{"compound": "Ta3Mo13 intermetallic", "space_group": "Pm-3m", "method": "MACE-MPA-0 (machine-learned potential)", "V/N [Å³/atom]": 16.1}
{"compound": "zirconium tantalum niobium nitride (ZrTa2NbN4)", "space_group": "P-6m2", "method": "DFT (PBEsol)", "V/N [Å³/atom]": 10.7}
{"compound": "UNi3Pt2", "space_group": "Imm2", "method": "DFT (PBEsol)", "V/N [Å³/atom]": 14.5}
{"compound": "ScAuIn intermetallic", "space_group": "P63/mmc", "method": "PET-OMat-S (machine-learned potential)", "V/N [Å³/atom]": 20.7}
{"compound": "ZrTiMo2Ge2", "space_group": "Pmn21", "method": "DFT (r2SCAN)", "V/N [Å³/atom]": 16.7}
{"compound": "VHf3S2Se6", "space_group": "Cm", "method": "rVV10", "V/N [Å³/atom]": 23.9}
{"compound": "Zr2Si2TeS", "space_group": "P4mm", "method": "DFT (PBEsol)", "V/N [Å³/atom]": 19.0}
{"compound": "cobalt nickel telluride (CoNiTe4)", "space_group": "C2/m", "method": "DFT (PBEsol)", "V/N [Å³/atom]": 21.7}
{"compound": "Si4C", "space_group": "I41/amd", "method": "r2SCAN+D3(BJ)-ATM", "V/N [Å³/atom]": 15.6}
{"compound": "strontium lead copper oxide (SrPbCu4O6)", "space_group": "C2/m", "method": "DFT (r2SCAN)", "V/N [Å³/atom]": 13.5}
{"compound": "W3Co2Rh", "space_group": "P-1", "method": "DFT (PBEsol)", "V/N [Å³/atom]": 13.3}
{"compound": "CuInSnSe4", "space_group": "Imma", "method": "DFT (PBEsol)", "V/N [Å³/atom]": 23.7}
{"compound": "TaW2Mo5 intermetallic", "space_group": "P42/mmc", "method": "EAM (force field)", "V/N [Å³/atom]": 16.0}
{"compound": "AlGeTe3", "space_group": "P-31m", "method": "HSE06+D3", "V/N [Å³/atom]": 30.1}
{"compound": "L12 Cu3Ag", "space_group": "Pm-3m", "method": "EAM (force field)", "V/N [Å³/atom]": 13.5}
{"compound": "MnCoPtGa intermetallic", "space_group": "F-43m", "method": "DFT (PBEsol)", "V/N [Å³/atom]": 13.0}
{"compound": "As2OSe2", "space_group": "C2/m", "method": "r2SCAN+D3(BJ)", "V/N [Å³/atom]": 20.8}
{"compound": "Ir2Ni intermetallic", "space_group": "Pnma", "method": "DFT (r2SCAN)", "V/N [Å³/atom]": 13.1}
{"compound": "MoCu3RuNi3 intermetallic", "space_group": "Pmm2", "method": "DFT (PBEsol)", "V/N [Å³/atom]": 11.8}
{"compound": "zirconium titanium nickel germanide (ZrTiNi2Ge2)", "space_group": "R3m", "method": "DFT (r2SCAN)", "V/N [Å³/atom]": 15.8}
{"compound": "RuRh2Co2Al5", "space_group": "P2/m", "method": "PET-OMat-S (machine-learned potential)", "V/N [Å³/atom]": 12.8}
{"compound": "Ti2WRu intermetallic", "space_group": "P4/mmm", "method": "DFT (r2SCAN)", "V/N [Å³/atom]": 15.1}
{"compound": "HfZrNb2Sn2 intermetallic", "space_group": "Fmm2", "method": "hybrid DFT (HSE06)", "V/N [Å³/atom]": 20.9}
{"compound": "Hg3S2Se", "space_group": "Cc", "method": "DFT (r2SCAN)", "V/N [Å³/atom]": 27.2}
{"compound": "Fe2CoPt intermetallic", "space_group": "I-4m2", "method": "DFT (PBEsol)", "V/N [Å³/atom]": 12.2}
{"compound": "Ti3AlCu12 intermetallic", "space_group": "Fmm2", "method": "EAM (force field)", "V/N [Å³/atom]": 13.4}
{"compound": "wulfenite (MoPbO4)", "space_group": "I41/a", "expt.": "volume 14.88 Å³/atom (diffraction)", "method": "PET-OMat-S (machine-learned potential)", "V/N [Å³/atom]": 15.5}
{"compound": "Ti7Fe6 intermetallic", "space_group": "R-3m", "method": "SevenNet-0 (machine-learned potential)", "V/N [Å³/atom]": 13.4}
{"compound": "Sr2Bi2NiTe2O12", "space_group": "R-3", "method": "DFT (r2SCAN)", "V/N [Å³/atom]": 12.8}
{"compound": "Hf2IrPd", "space_group": "Cmcm", "method": "PET-OMat-S (machine-learned potential)", "V/N [Å³/atom]": 18.5}
{"compound": "Sc3Hf intermetallic", "space_group": "Pmmn", "method": "MACE-MPA-0 (machine-learned potential)", "V/N [Å³/atom]": 23.2}
{"compound": "ZrRhCuSi2", "space_group": "F222", "method": "DFT (PBEsol)", "V/N [Å³/atom]": 14.5}